When SnZn4Se4Te (R3m) is calculated with rev-vdW-DF2, the theoretical VBM–CBM gap is 0.50 eV.
We ran DFT (PBEsol) on GeSi2N4 (P2_1/m) (+1.6% isotropic strain within the (001) plane) and found that its theoretical VBM–CBM gap is 3.12 eV.
We ran LAK on MoWO6 (P4mm) (+1.5% uniaxial strain along [100]) and found that its theoretical VBM–CBM gap is 0.63 eV.
When TiZr2GeO8 (Cm) (-1.2% isotropic strain within the (010) plane) is calculated with DFT (LDA), the theoretical VBM–CBM gap is 2.89 eV.
When CuAu-ordered Ga2PAs (P-4m2) is calculated with GW (G0W0@PBE), the theoretical VBM–CBM gap is 1.30 eV. Experiment gives Ga2PAs (alloy, F-43m) a band gap of 2.0 eV (300 K).
We ran HSE06@PBE on GaAl3O6 (R32) and found that its theoretical VBM–CBM gap is 6.29 eV. In experiments on GaAl3O6 (alloy, R-3c), the band gap is 7.88 eV (film, XPS energy-loss onset).
When CdSbAlS4 (I-4) is calculated with HSE06@PBE, the theoretical VBM–CBM gap is 1.42 eV.
We ran DFT (PBE) on GaIn2Sb3 (C222_1) and found that its theoretical VBM–CBM gap is 0.00 eV.
When Hf2InLiO6 (R3) (+1% uniaxial strain parallel to [0001]) is calculated with WC, the theoretical VBM–CBM gap is 3.74 eV.
When AlIn2PAs2 (Imm2) is calculated with HSE06@PBE, the theoretical VBM–CBM gap is 1.26 eV.
When BaSrGa4Te8 (C2) (+0.75% uniaxial strain along [001]) is calculated with HSE06@PBE, the theoretical VBM–CBM gap is 0.69 eV.
When MnKSb (P4/nmm) is calculated with PBE+U, the theoretical VBM–CBM gap is 1.10 eV.